Simulation summary

Co4Al3Ge in #47 | rVV10 | magnetic moment: 0.19 μ_B/atom
Ti2NbIr9 in #164 | PET-OMAD-S (machine-learned potential) | transverse acoustic velocity vT in polycrystalline form: 3.154 km/s | elastic Debye temperature θD: 429.6 K
Ca4N2BrI in #166 | DFT (PBEsol) | me*: 0.54 m_0
KZn2Cd2As3 in #166 | DFT-LDA | electronic density of states near the Fermi level (within about 0.2 eV): 0.105 states/eV per atom
LiAgGa2S4 in #82 | r2SCAN meta-GGA | me*: 0.26 m_0
cuprite copper(I) oxide, ε_biax = -1.5% in the (111) plane | PET-MAD-S 1.6 (machine-learned potential) | average κL at 300 K: 4.232 W/(m K) | lattice thermal conductivity κ⊥ (normal to c) at 300 K: 3.865 W/(m K) | lattice thermal conductivity parallel to c (300 K): 4.967 W/(m K) | lattice thermal conductivity (κxx + κyy + κzz)/3 at 300 K with one isotope per element: 4.293 W/(m K); vs experiment: unstrained Cu2O (Pn-3m): thermal conductivity 0.0558 W/(cm K) (299.6 K, 99.96% pure, large single crystal), thermal conductivity 5.6 W/(m K) (single crystal, 300 K), thermal conductivity 5 W/(m K) (300 K)
Al2CO in P-4m2, -1% biaxial strain in the (001) plane | DFT (PBEsol) | atomic volume: 11.0 Å3/atom
MgZnS2 in P3m1, +1% uniaxial strain along [1-100] | PET-MAD-S 1.6 (machine-learned potential) | average κL at 300 K: 17.87 W/(m K) | lattice thermal conductivity κ⊥ (normal to c) at 300 K: 19.24 W/(m K) | lattice thermal conductivity parallel to c (300 K): 15.14 W/(m K) | lattice thermal conductivity (κxx + κyy + κzz)/3 at 300 K with one isotope per element: 18.72 W/(m K)
GaB2NSb2 in P3m1, on the lattice of GaB2NAs2 | DFT (PBEsol) | theoretical energy gap: 0.00 eV
La2Cu in #140 | DFT-LDA (remark: doubtful: it relaxed to a cell whose proportions differ from the given one's by over 8%) | heat of formation: -0.04 eV atom⁻¹
CsRbCdBe2O4 in #8 | DFT (PBEsol) | VRH shear modulus G: 17.62 GPa | modulus of elasticity (Hill average): 48.24 GPa | polycrystalline Poisson's ratio ν (Hill average): 0.369 | longitudinal wave velocity of the polycrystalline aggregate: 3.950 km/s | transverse acoustic velocity vT in polycrystalline form: 1.799 km/s
ordered Si0.5Ge0.5 in #69, ε_biax = -1.5% in the (001) plane | AM05 | strain energy Es: 4.524 meV per atom | average in-plane stress (σxx + σyy)/2 (tensile > 0): -2.149 GPa
Rh5Ni in #123, [001] axis strained uniaxially by +1% | HSE06 hybrid DFT | atomic volume: 13.1 Å3/atom
MgYZn4 in #71 | r2SCAN+SOC | atomic volume: 18.5 Å3/atom
Ga2SbS4 in #87, ε_biax = +2.4% in the (001) plane | DFT (PBEsol) | strain energy Es: 3.815 meV per atom | average in-plane stress (σxx + σyy)/2 (tensile > 0): 0.939 GPa
CdGe2O2Br2 in #12 | rVV10 | atomic volume: 21.2 Å3/atom